First-principles data

GGA-PBEsol predicts that zinc-blende HgTe (remark: without LO-TO splitting) has a maximum zone-center phonon frequency (no LO-TO splitting) of 111 cm^-1. When HgTe (zinc blende, F-43m) is measured, the highest zone-centre phonon is 116 cm⁻¹ (film, 1.5 K, resonant Raman scattering).
PET-OMat-S (machine-learned potential) gives Ti$_{2}$NiCu (space group #11) a lowest q = 0 optical phonon frequency ν$_{opt}$ (minus sign if imaginary) of 112.9 cm^-1.
PET-OMat-S (machine-learned potential) predicts that ordered Ge$_{0.25}$Si$_{0.75}$O$_{2}$ (space group #65) (uniaxially strained by -0.75% along [010]) has an E$_{strained}$ − E$_{unstrained}$ of 0.726 meV/atom and a uniaxial stress (+ tensile, − compressive) of -3.680 GPa.
GGA-PBE predicts that Y$_{5}$Si$_{3}$B (space group #193) has a ΔH$_{f}$ of -0.57 eV per atom.
r²SCAN+rVV10 predicts that TaWSSe$_{3}$ (space group #156) (biaxial ε$_{∥}$ = +0.75%, (0001) plane) has an electronic DOS in a window of about ±0.2 eV centered on the Fermi energy of 0.405 states/eV per atom, an E$_{strained}$ − E$_{unstrained}$ of 1.734 meV/atom and an average in-plane stress (tensile positive) of 1.828 GPa.
GGA-PBEsol predicts that a 2D sheet of ZrVSe$_{2}$Te$_{2}$ has a DOS spin polarization near E$_{F}$ of 62.06 % and a maximum atom-resolved spin moment of 1.293 μ_B.
PET-MAD-S 1.6 (machine-learned potential) predicts that Mg$_{10}$Al$_{3}$Cd (space group #8) has a ΔH$_{f}$ of -0.01 eV per atom.
GGA-PBEsol predicts that Ga2AlAs3 (space group Imm2) (+2% biaxial strain in the (001) plane) (remark: doubtful) has an E$_{strained}$ − E$_{unstrained}$ of 5.908 meV/atom.
GGA-PBEsol gives Bi-IV (space group #64) (remark: doubtful: it includes the strain energy of another functional's geometry) a total energy with respect to the C2/m structure of 12.17 meV/atom.
GW (G0W0 from PBE) gives anatase (TiO$_{2}$) a calculated smallest direct gap of 3.953 eV. Measurements on it find a smallest direct gap of 3.98 eV (anatase, experiment quoted from earlier work).
GGA-PBEsol predicts that HfSiC2 (space group Cm) (+4.5% shear strain between [010] and [100]) has a directionally averaged hole effective mass (harmonic mean) of 1.565 mₑ, an E$_{strained}$ − E$_{unstrained}$ of 4.057 meV/atom and a shearing stress of 2.244 GPa.
PET-OMat-S (machine-learned potential) predicts that C15 ScAl$_{2}$ (biaxial ε$_{∥}$ = +4.5%, (001) plane) has an E$_{strained}$ − E$_{unstrained}$ of 42.22 meV/atom and an average in-plane stress (tensile positive) of 7.779 GPa.
MACE-MPA-0 (machine-learned potential) predicts that a 2D sheet of CaCl$_{2}$ (biaxial in-plane strain ε = -1.2%) has an E$_{strained}$ − E$_{unstrained}$ of 1.328 meV/atom and a mean normal membrane stress (tension positive) of -0.360 N/m.
PW91 gives Rb$_{4}$Au$_{6}$S$_{5}$ (space group #157) (remark: doubtful) a directionally averaged hole effective mass (harmonic mean) of 2.463 mₑ.
GGA-PBE predicts that CoNi$_{3}$Si$_{4}$ (space group #6) has a density ρ of 5.954 g/cc, a mean nearest-neighbour distance of 2.278 angstrom, an a of 5.165 angstrom, a unit-cell edge length b of 3.295 angstrom, a unit-cell parameter c of 5.692 angstrom and a conventional unit-cell parameter β of 90.17 °.
GGA-PBEsol predicts that TiTa$_{2}$C$_{2}$Si (space group #164) has a ΔH$_{f}$ of -0.63 eV per atom.